First-principles data

In experiments on unstrained BaZrO3 (cubic perovskite, Pm-3m), the smallest direct gap is 4.89 eV (UV-visible transmittance). We ran r²SCAN on cubic BaZrO$_{3}$ ([110] axis strained uniaxially by -0.8%) and found that its theoretical smallest direct gap is 3.868 eV.
When AgPO$_{3}$ (R3m) is calculated with HSE06@PBE, the theoretical band gap is 3.0 eV.
When Ru2MoGe2Si4 (Cm) is calculated with AM05, the density of states within about 0.2 eV of the Fermi level is 0.365 states/eV per atom.
When NbTe$_{4}$ (P4/mcc) is calculated with MACE-MPA-0 (machine-learned potential), the bulk modulus is 43 GPa.
We ran PBE on CaMg$_{4}$Fe (Pmma) and found that its energy of formation is 0.1 eV/atom.
When HfPtS$_{4}$ (P2/m) ([001] axis strained uniaxially by -1.5%) is calculated with LDA, the mean electron mass is 0.43 m_e.
We ran PBE on KTiS$_{2}$ (R$\bar{3}$m) and found that its density of states within about 0.2 eV of the Fermi level is 0.444 states/eV per atom, its mean Fermi velocity is 1.944 10⁵ m/s, its spin polarisation near the Fermi level is 60.35 % and its largest spin moment on one atom is 0.768 μB.
When marcasite FeS$_{2}$ ((001) biaxial strain, ε = -2%) is calculated with GW (G0W0@PBE), the theoretical smallest direct gap is 1.078 eV.
When Na$_{3}$AsSe$_{4}$ (I$\bar{4}$3m) is calculated with PET-OMAD-S (machine-learned potential) (remark: without LO-TO splitting), the top optical phonon is 273 cm-1.
We ran PBEsol on cubic ZrN ([110] axis strained uniaxially by -2.4%) and found that its lowest optical phonon at the zone centre (negative if imaginary) is 492.4 cm⁻¹.
When B$_{2}$NP (R3m) ((0001) biaxial strain, ε = +2%) is calculated with HSE06@PBE, the theoretical smallest direct gap is 2.171 eV.
Experimentally, CoSO4 (Pnma) at ambient pressure has a volume of 11.45 Å³/atom (diffraction). When alpha-CoSO$_{4}$ (at a pressure of 4.5 GPa) is calculated with PET-OMat-S (machine-learned potential), the volume is 11 Å³/atom.